Q: What does r2SCAN+rVV10 give for CsGaP (Immm)?
A: The net magnetic moment μ is 0.00 μB per atom.

Task: estimate the r2SCAN+rVV10 result for Cs3Bi2I6Br3 (P-3m1).
Answer: V/N 43.5 Å^3/atom

Q: What does r2SCAN meta-GGA give for a (113)-oriented surface of TaNi6Ga (P4/mmm) (nonmagnetic calculation)?
A: The surface formation energy is 2.46 J m⁻².

Q: What does r2SCAN meta-GGA give for Na2Nd2PtO6 (C2)?
A: The formation energy from the elements is -2.38 eV per atom.

Task: estimate the r2SCAN meta-GGA result for La3Ni4Ga4 (I-43m).
Answer: compression modulus 96 GPa

Task: estimate the r2SCAN meta-GGA result for BiAl(BO3)2 (R-3).
Answer: self-trapping energy of the hole polaron 0.45 eV and self-trapped hole level depth 1.31 eV

Task: estimate the r2SCAN+rVV10 result for Ba3SeO6 (R-3).
Answer: mass density 6.23 g/cm3, energy relative to competing phases -18 meV/atom and cohesion energy 4.96 eV per atom

Q: What does r2SCAN meta-GGA give for La2Be2GeO7 (P-421m)?
A: The V/N is 12.2 Å^3/atom.
In experiments on it, the volume is 12.26 Å³/atom (diffraction).

Task: estimate the r2SCAN+rVV10 result for Ta2NiSe7 (C2/m).
Answer: mass density 7.48 g/cm3, energy relative to competing phases 10 meV/atom, cohesion energy 4.75 eV per atom and total DOS at the Fermi energy 0.12 per eV per atom

Q: What does r2SCAN meta-GGA give for La2Ni2Cd (Cmmm)?
A: The net magnetic moment μ is 0.00 μB per atom.

Q: What does r2SCAN meta-GGA give for a (112)-oriented surface of YZrRu2 (P4/mmm)?
A: The work function φ is 3.45 eV.

Task: estimate the r2SCAN meta-GGA result for a single fluorine impurity atom in Ti5Al2C3 MAX phase.
Answer: C-site substitutional solution enthalpy of F -3.80 eV, E_sol(F_C) at the solubility limit 1.10 eV and F_C defect relaxation volume ΔV_rel -0.6 Å^3

Task: estimate the derived from HSE06, and from the study of self-trapping (r2SCAN, with the carrier's self-interaction removed), with any spin-orbit correction result for olivine-type dicalcium germanate.
Answer: theoretical conduction band minimum relative to the small hole polaron level, with any spin-orbit correction to Eg 3.39 eV

Q: What does HSE06 hybrid DFT give for K2SrNb2O7 (I4/mmm)?
A: The theoretical lowest direct bandgap is 3.44 eV.

Q: What does r2SCAN+rVV10 give for Hf3ZrN (Cm)?
A: The compression modulus is 140 GPa.

Q: What does r2SCAN meta-GGA give for hafnium(III) nitride (P63/mmc)?
A: The mass density is 13.55 g/cm3, the cohesion energy is 7.34 eV per atom and the total DOS at the Fermi energy is 0.167 per eV per atom.
In the lab, HfN (Fm-3m) shows a cohesive energy of 371 kcal/mol, or 8.04 eV per atom. In the lab, HfN (cubic, Fm-3m) shows a density of 13.84 g/cm³ (theoretical).

Q: What does r2SCAN+rVV10 give for Al2Ge2O7 (C2/c)?
A: The modulus of rigidity (G) is 67 GPa and the Young's modulus E is 170 GPa.

Q: What does G0W0 with spin-orbit coupling give for digallium pentatelluride (I4/m)?
A: The theoretical VBM–CBM gap is 1.57 eV.
When Ga2Te5 (I4/m) is measured, the smallest direct gap is 1.36 eV (film, optical absorption corrected for scattering).

Q: What does r2SCAN meta-GGA give for interstitial N in Mo4N3 (Imm2)?
A: The binding energy of a single interstitial N atom is -0.44 eV, the relaxation volume of one N interstitial is 5.8 Å^3 and the net cell magnetic moment change ΔM for one added N atom is 0.00 μ_B.

Q: What does r2SCAN meta-GGA give for a (001)-oriented surface of DyScTe (P4/nmm)?
A: The work function φ is 2.33 eV.

Q: What does r2SCAN meta-GGA give for a (310)-oriented surface of FeIrO4 (I41md)?
A: The surface formation energy is 1.51 J m⁻².

Q: What does r2SCAN+rVV10 give for Ti4CoBi2 (I4/mcm)?
A: The formation energy from the elements is -0.34 eV per atom.

Q: What does r2SCANh give for ordered Mg0.125Zn0.875Ga2GeN4 (I-42m)?
A: The formation energy from the elements is -0.53 eV per atom.

Task: estimate the an estimate of Ce³⁺'s light (r2SCAN+U ΔSCF and a learned potential's force constants, scaled to measurement) result for Ca4NF5 (Immm) (site: Ca1).
Answer: estimated photon energy of 5d → 4f emission from trivalent cerium 1.88 eV